Computed values

1. MgZn<sub>2</sub>O<sub>3</sub> [Pmn2<sub>1</sub>, #31]: r²SCAN computed widest gap near the Fermi level 1.742 eV, computed gap between filled and empty levels 1.742 eV [expt.: MgZn2O3 (alloy, P63mc): band gap 3.99 eV (film, optical transmission)]
2. Ca<sub>2</sub>CoNi<sub>3</sub>P<sub>4</sub> [P-4m2, #115], neutral calcium antisite on the cobalt site (CaCo), supercell of 40 atoms: r²SCAN mean outward shift of the defect site's first shell of neighbours 0.271 Å, largest shift of a host atom 0.271 Å
3. Y<sub>2</sub>C<sub>3</sub>N<sub>6</sub> [C2/m, #12], arsenic dopant on a carbon site (AsC) (site 2 of 2), 1 out of 9: LDA net spin moment of the cell 1 μB, largest spin moment on one atom 0.223 μB
4. InTiO<sub>2</sub> [C2/m, #12]: PBEsol+DMFT largest lasting moment of a d shell in the paramagnet 0.645 μB, largest instantaneous moment of a d shell 1.567 μB, mass enhancement of the quasiparticles 1.764